Within DFT-PBEsol, rhombohedral CrF6Pb in R-3m is found to have a magnetic moment of 0.2 μB/atom. Within AM05, BaNi3 in R-3m (remark: doubtful: it includes the strain energy of another functional's geometry) is found to have a formation energy of 0.1 eV/atom. Within DFT-PBEsol, tetragonal C2Ga4SSe in I-4 is found to have a C13 of 85.90 GPa, a C33 of 160.9 GPa, a C44 of 81.93 GPa, a Poisson's ratio (Voigt–Reuss–Hill average) of 0.270, a polycrystalline longitudinal elastic wave velocity v_l of 6.096 km/s and a S-wave velocity of the polycrystalline material of 3.420 km/s. Within rev-vdW-DF2, hexagonal S4TiW in P-6m2 is found to have an incompressibility of 53 GPa. trigonal Ga3InP3Sb in P3m1 was studied in BEEF-vdW (remark: without LO-TO splitting), where its highest Γ-point phonon frequency equals 347 cm⁻¹. monoclinic Cl5HSi2 in P21/c was studied in rVV10, where its formation energy equals -1.1 eV/atom. monoclinic C4H12CuN2O4 in P21/c (under an applied pressure of 1 GPa) was studied in rVV10 (remark: doubtful: two programs disagree under rVV10), where its hole eff. mass (directional harmonic avg.) equals 5.191 m₀. InSCl in R3m was studied in M06-HF, where its calculated energy gap equals 8.3 eV. Within DFT (LDA), orthorhombic GeN4SiZr in Imma (under biaxial strain of +1% in the (001) plane) is found to have a calculated smallest direct gap of 0.403 eV. monoclinic CdGa6Hf3Hg2 in C2/m (under an applied pressure of 3 GPa) was studied in DFT-PBEsol, where its density of electronic states g(E) within roughly 0.4 eV on either side of the Fermi level equals 0.319 states/eV per atom. Within PET-MAD-S 1.6 (machine-learned potential), Sr2PdH4 in I4/mmm is found to have a volume per atom of 15 Å3/atom. Within DFT-HSE06, trigonal Mn2Te6Ti in P-3m1 (remark: doubtful: it includes the strain energy of another functional's geometry) is found to have a formation energy of -0.5 eV/atom. rhombohedral Au3InMg4 in R-3m was studied in DFT-HSE06, where its calculated energy gap equals 0.0 eV. cubic BaO6RuScSr in F-43m was studied in PBEsol+SOC (remark: not the ground state), where its density of electronic states g(E) within roughly 0.2 eV on either side of the Fermi level equals 0.288 states/eV per atom, its maximum local spin moment equals 1.668 μ_B and its largest single-atom μ_orb (magnitude) equals 0.031 μ_B. Within DFT-PBEsol, tetragonal CoFe4Ga5 in P4/mmm is found to have an a-axis length of 2.851 Å, a lattice parameter c of 14.25 Å, a density of 9.044 g/cc, a ⟨d_NN⟩ of 2.467 Å, a smallest first-neighbour distance of cobalt of 2.469 Å and a longest Co–neighbour distance in the first coordination sphere of 2.469 Å. Within BEEF-vdW, MnPtS4 in C2/m is found to have a lowest zone-centre optic mode frequency (negative when imaginary) of 103.7 cm⁻¹. Within DFT-HSE06, cubic BiF6LiRb2 in Fm-3m is found to have a calculated energy gap of 6.4 eV. Na2AlGaSSe3 in P1 (on the lattice of Cu2AlGaSSe3) was studied in MS2, where its calculated smallest direct gap equals 3.072 eV. Cr4Ga in I4/m was studied in PET-OMat-S (machine-learned potential), where its lowest zone-centre optic mode frequency (negative when imaginary) equals 198.8 cm⁻¹. orthorhombic HfNV2 in Cmmm was studied in DFT-PBEsol, where its lowest zone-centre optic mode frequency (negative when imaginary) equals 160.7 cm⁻¹. Within DFT-HSE06, monoclinic Bi2Se3 in P21/m is found to have a strong-absorption edge at α = 10 × 10⁴ cm⁻¹ of 1.986 eV, a reflectance at 589 nm of 44.64 %, an index of refraction at 589 nm of 4.919, an imaginary refractive index (589 nm) of 0.715, an index of refraction at 193 nm of 0.800 and an imaginary refractive index (193 nm) of 1.437. Within r2SCAN-L, hexagonal Hf2S in P63/mmc is found to have a formation energy of -1.1 eV/atom. Au4Ag4Ge in I4/mmm was studied in DFT-PBEsol, where its formation energy equals 0.0 eV/atom. tetragonal CoGa5U in P4/mmm was studied in DFT (LDA), where its volume per atom equals 16 Å3/atom. As measured, CoGa5U (P4/mmm) has a volume of 17.24 Å³/atom (diffraction). hexagonal PdSnU in P6/mmm was studied in TASK, where its density of electronic states g(E) within roughly 0.2 eV on either side of the Fermi level equals 0.846 states/eV per atom. Sr2LaTaO6 in C2/m was studied in DD-r2SCANH, where its calculated energy gap equals 6.0 eV. Within DFT-HSE06, rhombohedral BGaSb2 in R3m (remark: doubtful: it includes the strain energy of another functional's geometry) is found to have a formation energy of 0.2 eV/atom. Within r2SCAN+rVV10, orthorhombic CuNiSn8 in C222 is found to have a density of electronic states g(E) within roughly 0.2 eV on either side of the Fermi level of 0.367 states/eV per atom. Within WC, monoclinic Ge6S3Se2Te in Cm (remark: doubtful: it includes the strain energy of another functional's geometry) is found to have a formation energy of -0.3 eV/atom. Within DFT-PBEsol, rhombohedral Hg6PbTe7 in R3m is found to have a volume per atom of 36 Å3/atom. CuAl2 in I4/mmm was studied in MS-B86bl, where its density of electronic states g(E) within roughly 0.2 eV on either side of the Fermi level equals 0.345 states/eV per atom and its mean Fermi speed equals 11.59 10⁵ m/s. Within DFT (LDA), CuAu-ordered GaInP2 in P-4m2 (under biaxial strain of -1.2% in the (001) plane) is found to have a hole eff. mass (directional harmonic avg.) of 0.147 m₀.